DFT results

| formula | space group | system | method | result | observed |
|---|---|---|---|---|---|
| PtCo3Fe4 | Cmmm | - | PET-OMat-S (machine-learned potential) | shear modulus (Hill average) 55.98 GPa; Young's modulus (Hill average) 151.5 GPa; Poisson's ratio (Hill average) 0.353; longitudinal speed of sound in a polycrystal 4.922 km/s; transverse speed of sound in a polycrystal 2.347 km/s; elastic Debye temperature 341.8 K | - |
| AlAsO4 | I-4 | - | MACE-MPA-0 (machine-learned potential) | shear modulus (Hill average) 17.60 GPa; Young's modulus (Hill average) 41.56 GPa; elastic constant C11 57.25 GPa; elastic constant C12 -13.10 GPa; elastic constant C13 15.98 GPa; elastic constant C33 47.90 GPa | - |
| FeCo3 | Pm-3m | - | PET-OMat-S (machine-learned potential) | shear modulus (Hill average) 76.09 GPa; Young's modulus (Hill average) 200.4 GPa; elastic constant C11 234.8 GPa; elastic constant C12 156.7 GPa; elastic constant C44 118.7 GPa | - |
| Cd2BaSb2 | P-3m1 | - | DFT-PBE | shear modulus (Hill average) 15.82 GPa; Young's modulus (Hill average) 41.26 GPa; elastic constant C11 65.56 GPa; elastic constant C12 21.83 GPa; elastic constant C13 20.98 GPa; elastic constant C33 57.43 GPa | - |
| calcite-type VBO3 | R-3c | - | PET-OMat-S (machine-learned potential) | shear modulus (Hill average) 79.02 GPa; Young's modulus (Hill average) 207.8 GPa; elastic constant C11 353.4 GPa; elastic constant C12 153.2 GPa; elastic constant C13 124.7 GPa; elastic constant C33 224.2 GPa | - |
| wurtzite CdSe | P63mc | - | PBE+D3 | shear modulus (Hill average) 11.51 GPa; Young's modulus (Hill average) 32.12 GPa; elastic constant C11 67.30 GPa; elastic constant C12 46.44 GPa; elastic constant C13 38.93 GPa | shear modulus 15.3 GPa, Young's modulus 50 GPa, C11 74 GPa (hexagonal, class 6mm), C12 45.2 GPa (hexagonal, point group 6mm, single crystal), C13 39.3 GPa (at room temperature, on a single crystal) |
| BaCaSb4 | Pm | - | PET-OMAD-S (machine-learned potential) | shear modulus (Hill average) 20.37 GPa; Young's modulus (Hill average) 51.46 GPa | - |
| nickel dibromide (NiBr2) | P-3m1 | under 3 GPa | rVV10 | shear modulus (Hill average) 22.25 GPa; Young's modulus (Hill average) 58.22 GPa; largest spin moment on one atom 1.395 μB; Poisson's ratio (Hill average) 0.308 | NiBr2 (CdCl2 type, R-3m) at ambient pressure: ordered moment 2 μB (for Ni) |
| GdTiO3 | Pm-3m | - | MACE-MPA-0 (machine-learned potential) | shear modulus (Hill average) 71.64 GPa; Young's modulus (Hill average) 193.0 GPa; elastic constant C11 355.7 GPa; elastic constant C12 137.2 GPa; elastic constant C44 53.67 GPa; Poisson's ratio (Hill average) 0.347 | - |
| HgGeSeTe | P4/mmm | - | PET-OMat-S (machine-learned potential) | shear modulus (Hill average) 22.65 GPa; Young's modulus (Hill average) 59.54 GPa; elastic constant C11 92.24 GPa; elastic constant C12 49.89 GPa; elastic constant C13 29.55 GPa; elastic constant C33 82.75 GPa | - |
| AuGaO2 | R-3m | - | MACE-MPA-0 (machine-learned potential) | shear modulus (Hill average) 48.36 GPa; Young's modulus (Hill average) 129.2 GPa; elastic constant C11 180.6 GPa; elastic constant C12 80.35 GPa; elastic constant C13 90.22 GPa; elastic constant C33 359.4 GPa | - |
| Zn2Mg5O7 | C2/m | - | MACE-MPA-0+D3(BJ) (machine-learned potential) | shear modulus (Hill average) 103.6 GPa; Young's modulus (Hill average) 257.0 GPa; Poisson's ratio (Hill average) 0.240; longitudinal speed of sound in a polycrystal 8.167 km/s; transverse speed of sound in a polycrystal 4.775 km/s; elastic Debye temperature 744.2 K | - |